Computed values

PBE+U predicts that orthorhombic Mn2PbSb3O8 (space group Ama2) has a lattice constant a of 6.062 Å, a lattice constant b of 12.30 Å and a lattice constant c of 12.74 Å.

PBE gives cubic V2Fe12Ni9B6 (space group Fm-3m) a lattice constant a of 10.48 Å.

PBE predicts that tetragonal HfWO5 (space group I4mm) (at 2.5 GPa) has a lattice constant a of 5.308 Å, a lattice constant c of 9.539 Å, a density of 5.465 g/cm³, a mean distance to the nearest neighbour of 1.869 Å, a shortest distance from O to its first shell of neighbours of 1.819 Å and a longest distance from O to its first shell of neighbours of 2.010 Å.

In experiments on MgTi2O4 (spinel, Fd-3m) at ambient pressure, a = 8.474 Å (powder) and the density is 4.05 g/cm³ (pycnometry). r2SCAN gives MgTi2O4 (space group Fd-3m) (at 5 GPa) a lattice constant a of 8.391 Å, a density of 4.138 g/cm³, a mean distance to the nearest neighbour of 1.958 Å, a shortest distance from Ti to its first shell of neighbours of 2.036 Å, a longest distance from Ti to its first shell of neighbours of 2.036 Å and a change in volume of -2.490 %.

PBEsol predicts that WTiAl10 (space group P312) (-2% uniaxial strain along [0001]) has a lattice constant a of 4.928 Å, a lattice constant c of 8.779 Å, a density of 4.510 g/cm³, a mean distance to the nearest neighbour of 2.728 Å, a shortest distance from Al to its first shell of neighbours of 2.716 Å and a longest distance from Al to its first shell of neighbours of 2.885 Å.

As measured, Fe3Ga (Fm-3m) has a = 5.812 Å. PBE predicts that D03 Fe3Ga has a lattice constant a of 5.757 Å, a density of 8.261 g/cm³ and a mean distance to the nearest neighbour of 2.493 Å.

PBE predicts that trigonal zinc silicon nitride (space group P3m1) (at 9 GPa) has a lattice constant a of 3.025 Å, a lattice constant c of 5.192 Å, a density of 4.904 g/cm³, a mean distance to the nearest neighbour of 1.774 Å, a shortest distance from N to its first shell of neighbours of 1.649 Å and a longest distance from N to its first shell of neighbours of 2.058 Å.

PBEsol predicts that HfMoSe5 (space group I4mm) has a lattice constant a of 6.711 Å, a lattice constant c of 12.27 Å, a density of 4.023 g/cm³, a mean distance to the nearest neighbour of 2.396 Å, a shortest distance from Se to its first shell of neighbours of 2.338 Å and a longest distance from Se to its first shell of neighbours of 2.525 Å.

r2SCAN gives monoclinic Si6Ge5C (space group Cm) a lattice constant a of 6.526 Å, a lattice constant b of 11.34 Å, a lattice constant c of 6.523 Å, a density of 3.960 g/cm³, a mean distance to the nearest neighbour of 2.186 Å and a β of the conventional cell of 109.2 °.

r2SCAN+rVV10 gives orthorhombic PbSnSSe (space group Amm2) ([100] axis strained uniaxially by -2%) a lattice constant a of 4.165 Å, a lattice constant b of 4.243 Å, a lattice constant c of 11.81 Å, a density of 6.951 g/cm³, a mean distance to the nearest neighbour of 2.701 Å and a shortest distance from Se to its first shell of neighbours of 2.650 Å.

As measured, NiSi (Pnma) has a = 5.175, b = 3.332, c = 5.609 Å (diffraction, on the paper's own axes) and a density of 5.97 g/cm³ (orthorhombic, calculated from X-ray lattice constants). LDA predicts that MnP-type nickel monosilicide (space group Pnma) has a lattice constant a of 5.041 Å, a lattice constant b of 3.348 Å, a lattice constant c of 5.462 Å, a density of 6.253 g/cm³, a mean distance to the nearest neighbour of 2.243 Å and a shortest distance from Si to its first shell of neighbours of 2.243 Å.

PBEsol predicts that zinc blende tin carbide has a lattice constant a of 5.034 Å, a density of 6.806 g/cm³ and a mean distance to the nearest neighbour of 2.180 Å.

PBEsol gives trigonal Ta2W3C2N3 (space group P3m1) (biaxial ε∥ = +0.5%, (0001) plane) a lattice constant a of 2.922 Å, a lattice constant c of 14.19 Å, a density of 15.50 g/cm³, a mean distance to the nearest neighbour of 2.191 Å, a shortest distance from N to its first shell of neighbours of 2.179 Å and a longest distance from N to its first shell of neighbours of 2.251 Å.

PBEsol predicts that tetragonal Mn3CuAs2 (space group P4mm) ([110] axis strained uniaxially by +3.6%) has a lattice constant a of 3.710 Å, a lattice constant c of 5.893 Å, a density of 7.750 g/cm³, a mean distance to the nearest neighbour of 2.411 Å, a shortest distance from As to its first shell of neighbours of 2.398 Å and a longest distance from As to its first shell of neighbours of 2.710 Å.

PBE+D3(BJ) predicts that monoclinic BiSb3Te6 (space group Cm) (biaxial ε∥ = +2%, (100) plane) has a lattice constant a of 14.96 Å, a lattice constant b of 4.344 Å, a lattice constant c of 9.864 Å, a density of 6.981 g/cm³, a mean distance to the nearest neighbour of 2.913 Å and a shortest distance from Sb to its first shell of neighbours of 2.869 Å.

r2SCAN predicts that rhombohedral PtCu6 (space group R-3m) (at 2.5 GPa) has a lattice constant a of 2.606 Å, a lattice constant c of 43.24 Å, a density of 11.29 g/cm³, a mean distance to the nearest neighbour of 2.515 Å, a shortest distance from Cu to its first shell of neighbours of 2.497 Å and a longest distance from Cu to its first shell of neighbours of 2.670 Å.

PBE gives tetragonal Sr2RuNbO6 (space group P4/mmm) a lattice constant a of 4.033 Å, a lattice constant c of 7.974 Å, a density of 5.957 g/cm³, a mean distance to the nearest neighbour of 2.137 Å, a shortest distance from Ru to its first shell of neighbours of 2.016 Å and a longest distance from Ru to its first shell of neighbours of 2.031 Å.

PBE predicts that DyCoGa3 (space group Pm-3m) has a lattice constant a of 6.319 Å.

In experiments on Sr3Fe2O5Br2 (I4/mmm), a = 3.96, c = 25.425 Å (powder XRD). PBEsol predicts that tetragonal Sr3Fe2O5Br2 (space group I4/mmm) has a lattice constant a of 3.881 Å, a lattice constant c of 25.88 Å, a density of 5.233 g/cm³ and a mean distance to the nearest neighbour of 2.284 Å.

When Ni2In (Ni2In type, P63/mmc) at ambient pressure is measured, a = 4.179, c = 5.131 Å (β form). PBE predicts that B82 Ni2In (at 4 GPa) has a lattice constant a of 4.274 Å, a lattice constant c of 5.196 Å, a density of 9.383 g/cm³, a mean distance to the nearest neighbour of 2.511 Å, a shortest distance from In to its first shell of neighbours of 2.467 Å and a longest distance from In to its first shell of neighbours of 2.788 Å.

r2SCAN predicts that tetragonal ordered PbS0.5Se0.5 (space group P4/nmm) (biaxial ε∥ = +1.5%, (001) plane) has a lattice constant a of 4.363 Å, a lattice constant c of 12.14 Å, a density of 7.553 g/cm³, a mean distance to the nearest neighbour of 2.993 Å, a shortest distance from S to its first shell of neighbours of 2.950 Å and a longest distance from S to its first shell of neighbours of 3.085 Å.

In experiments on LiGeNbO5 (Pnma), a = 7.738, b = 6.706, c = 7.512 Å (diffraction, on the paper's own axes). PBE predicts that LiGeNbO5 (space group Pnma) (-1.5% uniaxial strain along [100]) has a lattice constant a of 7.742 Å, a lattice constant b of 6.785 Å, a lattice constant c of 7.650 Å, a density of 4.173 g/cm³, a mean distance to the nearest neighbour of 1.812 Å and a shortest distance from O to its first shell of neighbours of 1.760 Å.

PBE predicts that monoclinic ordered Mg0.5Zn0.5WO4 (space group P2) (biaxial ε∥ = +2%, (001) plane) has a lattice constant a of 4.833 Å, a lattice constant b of 5.896 Å, a lattice constant c of 4.913 Å, a density of 6.944 g/cm³, a mean distance to the nearest neighbour of 1.892 Å and a shortest distance from W to its first shell of neighbours of 1.809 Å.

PBE+D3(BJ) gives S (space group P3221) (-1.5% uniaxial strain along [1-100]) (remark: doubtful) a lattice constant a of 4.239 Å.